Computed values

r²SCAN predicts that AsTe (Fm-3m, no. 225) (-0.5% [001] uniaxial strain) has an electronic density of states near the Fermi level (within about 0.2 eV) of 0.478 states/eV per atom, an average vF of 15.93 10⁵ m/s, a strain energy per atom of 0.244 meV/atom and a stress along the uniaxial loading direction (positive for tension) of -0.665 GPa.

r²SCAN gives In3AuSb4 (P4/mmm) an E_form of -0.04 eV atom⁻¹.

GGA-PBEsol predicts that BaSrH2Br4 (P1, no. 1) (P1 ordering, 67% unlike pairs) has an E_form of -1.75 eV atom⁻¹.

GGA-PBEsol predicts that Cs3NbO4 (Imm2, no. 44) (+1.5% (001) biaxial strain, out-of-plane dimension fixed) (remark: doubtful) has a direction-averaged hole mass mh (harmonic mean) of 5.769 m_0.

GGA-PBEsol predicts that Zn2Cd2SSe3 (P-421m) (on the lattice of Mg2Zn2SSe3) has a strong-absorption onset (α = 10 μm⁻¹) of 2.685 eV, a spectral reflectance at 589 nm of 23.92 %, a refractive index at a wavelength of 589 nm of 2.888, a 589 nm extinction coefficient of 0.261, a refractive index at a wavelength of 193 nm of 1.945 and a 193 nm extinction coefficient of 2.005.

r²SCAN predicts that RbAsI4O12 (C2, no. 5) has a calculated electronic band gap of 3.38 eV.

mBEEF gives MnSn2 (I4/mcm, no. 140) (+2.4% (110) biaxial strain, out-of-plane dimension fixed) an electronic density of states near the Fermi level (within about 0.2 eV) of 0.637 states/eV per atom, a spin polarisation in the vicinity of the Fermi level of -34.97 % and a maximum atom-resolved spin moment of 3.830 Bohr magnetons. As measured, unstrained MnSn2 (CuAl2 (C16) type, I4/mcm) has an ordered moment of 2.36 μB (for Mn, 77 K, neutron diffraction).

r²SCAN gives TaNb2Mo8 (C2/m, no. 12) an E_form of -0.11 eV atom⁻¹.

r²SCAN predicts that Zr2VAg (P4/mmm) has an electronic density of states near the Fermi level (within about 0.2 eV) of 1.053 states/eV per atom and an average vF of 2.932 10⁵ m/s.

BLYP gives scheelite-type CaMoO4 (4 GPa) a calculated Eg^dir of 3.433 eV. When CaMoO4 (I41/a) at ambient pressure is measured, the band gap is 3.87 eV (powder, optical band gap).

HSE predicts that Mg3Be3Se5Te (P3m1, no. 156) has a calculated Eg^dir of 2.944 eV and a direction-averaged hole mass mh (harmonic mean) of 0.403 m_0.

revTPSS predicts that Sr4PBiS (I4mm) has an average volume per atom of 35.5 Å3/atom.

WC gives Ti6MoAl5 (Cmmm, no. 65) a calculated electronic band gap of 0.00 eV.

r²SCAN predicts that NbRu5NiAl5 (I-4m2, no. 119) has a lattice constant a of 4.244 angstrom, a c-axis lattice parameter of 17.97 angstrom, a crystal density of 8.125 g/cm3 and a ⟨dNN⟩ of 2.576 angstrom.

HSE06+D3 predicts that LiCdI3 (C2/m, no. 12) has a calculated Eg^dir of 3.628 eV.

GGA-PBEsol predicts that W5Al2C3 (R-3m) (-3% biaxial strain in the (11-20) plane) has an electronic density of states near the Fermi level (within about 0.2 eV) of 0.602 states/eV per atom, a strain energy per atom of 32.96 meV/atom and an average in-plane normal stress (+ tensile, − compressive) of -12.92 GPa.

r²SCAN predicts that Mn6FeInO2 (Fm-3m, no. 225) has an E_form of -0.52 eV atom⁻¹.

HSE gives FeIr3 (P63/mmc) (on the lattice of WIr3) a net magnetization of 0.98 Bohr magnetons per atom.

GGA-PBEsol predicts that Cu2GaAlO4 (P-3m1, no. 164) has a calculated electronic band gap of 1.36 eV. When CuAl0.5Ga0.5O2 (alloy, R-3m) is measured, the band gap is 2.84 eV (optical absorption).

evGW0@r2SCAN predicts that B8 BaO (-2.4% biaxial strain parallel to (11-20)) has a calculated Eg^dir of 3.920 eV and a 50th-percentile optical transition energy of 9.419 eV. When unstrained BaO (NaCl type, Fm-3m) is measured, the smallest direct gap is 3.98 eV (single crystal, 2 K, direct gap at X point).

LDA (VWN) predicts that anti-CdI2-type Ti2O (+6.75% shear deformation between [0001] and [1-100]) has an electronic density of states near the Fermi level (within about 0.2 eV) of 0.397 states/eV per atom and an average vF of 3.556 10⁵ m/s.

r²SCAN gives Au4CuBi4 (I-42m, no. 121) an average volume per atom of 24.1 Å3/atom.

MACE-MPA-0 (machine-learned potential) gives Sr2Pt4Si3 (I-4m2, no. 119) (-2% biaxial strain parallel to (100)) an average volume per atom of 19.5 Å3/atom.

r²SCAN gives P2WO6 (C2/m, no. 12) a mean distance between the P site and its first-shell neighbors of 2.345 angstrom.

HISS predicts that SrLaRu2Ge2 (P4mm, no. 99) (remark: without LO-TO splitting) has a highest Γ-point phonon frequency of 269 1/cm.

CHGNet 0.3.0 (machine-learned potential) gives EuGe2-type BaSi2 (-1% [1-100] uniaxial strain) a strain energy per atom of 0.165 meV/atom and a stress along the uniaxial loading direction (positive for tension) of -0.197 GPa.

MACE-MPA-0+D3(BJ) (machine-learned potential) predicts that orthorhombic SiSe2 (Ibam, no. 72) has an average volume per atom of 28.5 Å3/atom. In the lab, SiSe2 (Ibam) shows a volume of 28.28 Å³/atom (diffraction).

BEEF-vdW gives HfNbSe2Te2 (P3m1) a calculated electronic band gap of 0.00 eV.

PET-OMat-S (machine-learned potential) gives Hf3AlP (Cmcm, no. 63) an E_form of -0.65 eV atom⁻¹.

r²SCAN gives AgCuS2 (P21/c) an E_form of -0.14 eV atom⁻¹.

PET-OMAD-S (machine-learned potential) gives Ir2CuAl4 (R-3m, no. 166) an average volume per atom of 14.6 Å3/atom.

HSE predicts that CsNaOsO4 (I-4, no. 82) has an electron effective mass m* of 4.39 m_0.